Computed values

Cs2BaMg2S4 (C2/m) by r2SCAN -> D_calc 3.367 g/cm^3, average nearest-neighbour interatomic distance 2.753 Å, unit-cell parameter a 16.93 Å, b-axis lattice constant 4.322 Å, cell length c 8.395 Å, lattice angle β of the conventional cell 111.4 degrees
Ag2ZrP2 (P-3m1) by PBEsol -> bulk elastic modulus 121 GPa
Sc2RhNi (P4/mmm) by PET-OMat-S (machine-learned potential) -> volume 16.4 Å3/atom
HgZn4S3Te2 (Imm2) by TASK -> m_e* 0.19 m_0
NiAs-type ScTe, -1% uniaxial strain along [1-100] by LDA -> volume 23.9 Å3/atom
TiCo2In (Fm-3m), on the lattice of HfCo2In by MS2 (remark: doubtful) -> magnetic moment per atom 0.37 Bohr magnetons per atom
MgNiO2 (I4_1/amd) by HSEsol (remark: not the ground state) -> magnetic moment per atom 0.50 Bohr magnetons per atom
Al5AsSb4 (Imm2), at 1 GPa by vdW-DF2 -> volume 30.5 Å3/atom
Si3GeC6 (Cm) by rev-vdW-DF2 -> theoretical lowest direct band-gap energy E_dir 1.395 eV
Mg3CdO4 (Cmmm) by PBEsol -> static k value 14.1
Li3NbO4 (I4/mmm), at 6 GPa by HSE06 -> volume 8.4 Å3/atom [expt.: Li3NbO4 (C2/m) at ambient pressure: volume = 9.39 Å³/atom (20 K, diffraction)]
Ga3Al2P2Sb3 (R3m), on the lattice of Ga3Al2P2As3 by r2SCAN+D4 -> theoretical E_gap 0.28 eV